Computed values

Crystal & Space group & Method & Average volume per atom [Å³ per atom] & expt. \\
\hline
Y$_{3}$Bi$_{5}$O$_{12}$ (yttrium bismuth oxide) & P2$_{1}$2$_{1}$2$_{1}$ & r2SCAN+U & 16 & - \\
Cs3GdSc2O6 & C2/m & r2SCAN & 17 & - \\
olivine NiMgSiO$_{4}$ & - & r2SCAN+U & 10 & - \\
SnSe$_{2}$ (tin selenide) & Pnma & r2SCAN+rVV10 & 26 & SnSe2 (P-3m1): volume = 25.64 Å³/atom (diffraction) \\
Gd$_{2}$RbH$_{2}$S$_{2}$ & R-3m & r2SCAN & 21 & - \\
Sr2Ca3V3O13 & P1 & r2SCAN+U & 14 & - \\
BeSnAs2 & Pna21 & r2SCAN & 22 & - \\
BeMn$_{15}$Ca$_{7}$BaP$_{16}$ & P3m1 & r2SCAN & 20 & - \\
Zr$_{2}$Hf$_{4}$Cs$_{2}$C$_{3}$O$_{6}$ & P2$_{1}$/c & r2SCAN & 16 & - \\
LiGa2PN4 & I-4 & HSE06 & 10 & - \\
Ag16InB15O32 & P1 & r2SCANh & 14 & - \\
ThTaMoO6 & P21/c & r2SCAN+U+rVV10 & 13 & - \\